Simulation summary

β-Sn$_3$Co by r2SCAN => volume 21 Å³ per atom
wurtzite-derived ZnSiN$_2$ by HSE06 => heat of formation -0.9 eV/atom
SbTeBr (space group Pnma) by r2SCAN+rVV10 => bulk modulus B$_0$ 21 GPa
FeCo$_2$Si (space group Fm-3m) by r2SCAN => largest atomic magnetic moment 3.10 Bohr magnetons, magnetic polarization J 1.588 T, absolute value of the spin polarization at E$_F$ 70 % [experiment: ordered moment = 2.6 μB (L2_1 full Heusler, for Fe, 300 K, XMCD at L2), saturation magnetisation = 1.508 T (L21)]
NaZn2InTe4 (space group I-42m) by r2SCAN+rVV10 => heat of formation -0.6 eV/atom
RbLiPbO3 (space group P21/m), (10-1) surface by r2SCAN+rVV10 => VBM depth below vacuum 3.0 eV
α-AgF2 (space group Pbca) by r2SCAN => density 5.79 g/cc, E$_{hull}$ (compound itself excluded from the hull) -67 meV/atom, energy of cohesion 2.85 eV/atom [experiment: density = 5.942 g/cm³ (orthorhombic)]
tetragonal MnLiO$_2$ by r2SCAN => calculated smallest direct gap 1.60 eV